Computed values

formula & symmetry & system & functional & remark & result & experiment \\
\hline
NbSiAs & P4/nmm & +1% biaxial strain in the (001) plane & DFT-PBEsol & doubtful & ab-plane electron-phonon resistivity at 300 K 41.14 uOhm cm; phonon contribution to the c-axis resistivity at 300 K 44.10 uOhm cm; electron-phonon coupling parameter 0.168; electron mean free path λ (300 K) 12.17 nm & unstrained NbSiAs (P4/nmm): resistivity = 410 μΩ cm (300 K) \\
V & Im-3m & +1.5% uniaxial strain along [001] & DFT-PBEsol & - & ab-plane electron-phonon resistivity at 300 K 24.18 uOhm cm; phonon contribution to the c-axis resistivity at 300 K 24.66 uOhm cm; electron mean free path λ (300 K) 1.593 nm & unstrained V (Im-3m): resistivity = 19.7 μΩ cm (polycrystal, 293 K, handbook value), resistivity = 20.1 μΩ cm (298 K) \\
HfNbC$_{2}$ & P4/mmm & SL with (m, n) = (1, 1) & DFT-PBEsol & - & ab-plane electron-phonon resistivity at 300 K 21.49 uOhm cm; phonon contribution to the c-axis resistivity at 300 K 14.55 uOhm cm; electron-phonon coupling parameter 0.609; electron mean free path λ (300 K) 5.971 nm & - \\
body-centered cubic Li & - & biaxially strained by -1.6% in the (001) plane & DFT-PBEsol & - & ab-plane electron-phonon resistivity at 300 K 11.34 uOhm cm; phonon contribution to the c-axis resistivity at 300 K 10.66 uOhm cm; electron-phonon coupling parameter 0.463; electron mean free path λ (300 K) 11.30 nm & unstrained Li (Im-3m): resistivity = 9.47 μΩ cm (298 K); unstrained Li (bcc, Im-3m): resistivity = 8.55 μΩ cm (273 K); unstrained Li (phase not stated): electron–phonon coupling constant = 0.25 (point-contact (transport-like) lambda, free-electron model, point-contact spectroscopy) \\
RuO$_{2}$ & P4$_{2}$/mnm & - & DFT-r2SCAN & - & ab-plane electron-phonon resistivity at 300 K 30.95 uOhm cm; phonon contribution to the c-axis resistivity at 300 K 36.66 uOhm cm; electron-phonon coupling parameter 0.651; electron mean free path λ (300 K) 5.522 nm & resistivity = 28 μΩ cm (295 K), resistivity = 36 μΩ cm (along c, 295 K, AC four-probe) \\
face-centered cubic Ir & - & biaxially strained by +1.5% in the (001) plane & DFT-PBEsol & - & ab-plane electron-phonon resistivity at 300 K 4.786 uOhm cm; phonon contribution to the c-axis resistivity at 300 K 4.980 uOhm cm; electron-phonon coupling parameter 0.427; electron mean free path λ (300 K) 8.240 nm & unstrained Ir (Fm-3m): resistivity = 5.3 μΩ cm (293 K), electron–phonon coupling constant = 0.34 (by McMillan's formula, from Tc and Debye temperature with mu* = 0.13) \\
CoAgAl$_{3}$ & P3m1 & in the unit cell of CoCuAl$_{3}$ & DFT-PBEsol & - & ab-plane electron-phonon resistivity at 300 K 5.288 uOhm cm; phonon contribution to the c-axis resistivity at 300 K 8.369 uOhm cm; electron-phonon coupling parameter 0.129; electron mean free path λ (300 K) 27.95 nm & - \\
D022 TiAl$_{3}$ & - & - & DFT-PBEsol & - & ab-plane electron-phonon resistivity at 300 K 9.699 uOhm cm; phonon contribution to the c-axis resistivity at 300 K 10.48 uOhm cm; electron-phonon coupling parameter 0.161; electron mean free path λ (300 K) 15.37 nm & TiAl3 (I4/mmm): resistivity = 20 μΩ cm (film, approximate value) \\
shandite Ni$_{3}$Sn$_{2}$S$_{2}$ & - & +2.4% uniaxial deformation along [0001] & DFT-PBEsol & - & ab-plane electron-phonon resistivity at 300 K 40.84 uOhm cm; phonon contribution to the c-axis resistivity at 300 K 84.14 uOhm cm; electron-phonon coupling parameter 0.477; electron mean free path λ (300 K) 4.965 nm & unstrained Ni3Sn2S2 (R-3m): resistivity = 40 μΩ cm (polycrystal, 98% dense, 300 K, Linseis LSR3-800) \\
γ-TiAl & - & at 2 gigapascals & DFT-r2SCAN & - & ab-plane electron-phonon resistivity at 300 K 14.02 uOhm cm; phonon contribution to the c-axis resistivity at 300 K 25.38 uOhm cm; electron-phonon coupling parameter 0.382; electron mean free path λ (300 K) 6.277 nm & TiAl (phase not stated) at ambient pressure: resistivity = 48.5 μΩ cm (fused sample) \\
RhAl & P6$_{3}$/mmc & - & DFT-r2SCAN & - & ab-plane electron-phonon resistivity at 300 K 11.30 uOhm cm; phonon contribution to the c-axis resistivity at 300 K 6.813 uOhm cm; electron-phonon coupling parameter 0.333; electron mean free path λ (300 K) 9.128 nm & - \\
rock-salt SnAs & - & -1% uniaxial deformation along [001] & DFT-r2SCAN & - & ab-plane electron-phonon resistivity at 300 K 9.421 uOhm cm; phonon contribution to the c-axis resistivity at 300 K 8.248 uOhm cm; electron-phonon coupling parameter 0.534; electron mean free path λ (300 K) 10.77 nm & unstrained SnAs (Fm-3m): resistivity = 50 μΩ cm (298 K), electron–phonon coupling constant = 0.62 (by McMillan's formula, from transport and heat capacity measurements) \\
antifluorite Mg$_{2}$Sn & - & biaxially strained by +3% in the (001) plane & DFT-PBEsol & doubtful & ab-plane electron-phonon resistivity at 300 K 59.10 uOhm cm; phonon contribution to the c-axis resistivity at 300 K 97.90 uOhm cm; electron-phonon coupling parameter 0.147; electron mean free path λ (300 K) 20.13 nm & - \\
AlB2-type NbB$_{2}$ & P6/mmm & at 4 gigapascals & DFT-r2SCAN & - & ab-plane electron-phonon resistivity at 300 K 9.136 uOhm cm; phonon contribution to the c-axis resistivity at 300 K 9.004 uOhm cm; electron-phonon coupling parameter 0.766; electron mean free path λ (300 K) 7.214 nm & NbB2 (P6/mmm) at ambient pressure: resistivity = 12 μΩ cm (293 K), electron–phonon coupling constant = 0.36 (polycrystal, by McMillan's formula, McMillan formula from calorimetric Tc and Debye temperature); NbB2 (hexagonal, P6/mmm) at ambient pressure: resistivity = 32 μΩ cm \\
cubic ReO$_{3}$ & - & (001) in-plane biaxial strain of +2.4%, no out-of-plane cell relaxation & DFT-PBEsol & doubtful & ab-plane electron-phonon resistivity at 300 K 7.032 uOhm cm; phonon contribution to the c-axis resistivity at 300 K 6.073 uOhm cm; electron-phonon coupling parameter 0.220; electron mean free path λ (300 K) 21.25 nm & unstrained ReO3 (Pm-3m): resistivity = 10 μΩ cm (300 K), resistivity = 9.2 μΩ cm (295 K) \\
β-LiAl & Fd-3m & -1.5% uniaxial strain along [111] & DFT-PBEsol & - & ab-plane electron-phonon resistivity at 300 K 30.51 uOhm cm; phonon contribution to the c-axis resistivity at 300 K 38.05 uOhm cm; electron-phonon coupling parameter 0.274; electron mean free path λ (300 K) 13.20 nm & unstrained LiAl (Fd-3m): resistivity = 27 μΩ cm (295 K), resistivity = 21 μΩ cm (295 K) \\
AlB2-type HfB$_{2}$ & - & - & DFT-PBEsol & - & ab-plane electron-phonon resistivity at 300 K 4.401 uOhm cm; phonon contribution to the c-axis resistivity at 300 K 5.465 uOhm cm; electron-phonon coupling parameter 0.122; electron mean free path λ (300 K) 49.19 nm & resistivity = 10 μΩ cm, resistivity = 9 μΩ cm (hexagonal) \\
NbMo$_{2}$Al & P4/mmm & - & DFT-r2SCAN & - & ab-plane electron-phonon resistivity at 300 K 55.24 uOhm cm; phonon contribution to the c-axis resistivity at 300 K 20.34 uOhm cm; electron-phonon coupling parameter 0.661; electron mean free path λ (300 K) 3.520 nm & - \\
PtRh & I4$_{1}$/amd & - & DFT-PBEsol & - & ab-plane electron-phonon resistivity at 300 K 7.041 uOhm cm; phonon contribution to the c-axis resistivity at 300 K 9.080 uOhm cm; electron-phonon coupling parameter 0.434; electron mean free path λ (300 K) 5.936 nm & - \\
ZrGa3 & I4/mmm & - & DFT-PBEsol & - & ab-plane electron-phonon resistivity at 300 K 12.84 uOhm cm; phonon contribution to the c-axis resistivity at 300 K 13.74 uOhm cm; electron-phonon coupling parameter 0.282; electron mean free path λ (300 K) 12.31 nm & - \\
hexagonal close-packed Y & - & - & DFT-PBEsol & doubtful & ab-plane electron-phonon resistivity at 300 K 70.96 uOhm cm & resistivity = 72 μΩ cm (hexagonal, in the basal plane) \\
Pt2Al3 & P-3m1 & -0.5% uniaxial strain along [0001] & DFT-PBEsol & - & ab-plane electron-phonon resistivity at 300 K 5.230 uOhm cm; phonon contribution to the c-axis resistivity at 300 K 9.237 uOhm cm; electron-phonon coupling parameter 0.167; electron mean free path λ (300 K) 29.59 nm & - \\
AlB2-type ZrB2 & P6/mmm & - & DFT-r2SCAN & - & ab-plane electron-phonon resistivity at 300 K 4.823 uOhm cm; phonon contribution to the c-axis resistivity at 300 K 5.899 uOhm cm; electron-phonon coupling parameter 0.126; electron mean free path λ (300 K) 47.43 nm & resistivity = 9.2 μΩ cm (hexagonal), resistivity = 10 μΩ cm (AlB2-type hexagonal, ceramic, 300 K, four-probe ac resistivity) \\
Hf$_{2}$TiN$_{3}$ & P$\bar{3}$m1 & - & DFT-PBEsol & - & ab-plane electron-phonon resistivity at 300 K 17.76 uOhm cm; phonon contribution to the c-axis resistivity at 300 K 17.07 uOhm cm; electron-phonon coupling parameter 0.720; electron mean free path λ (300 K) 4.716 nm & - \\